KHo2CuSe4 (Cmcm): calculated and measured properties

Volume: expt.: 25.16 Å³/atom (diffraction) | calculated: r2SCAN 25.23 Å³/atom; r2SCAN+rVV10 24.76 Å³/atom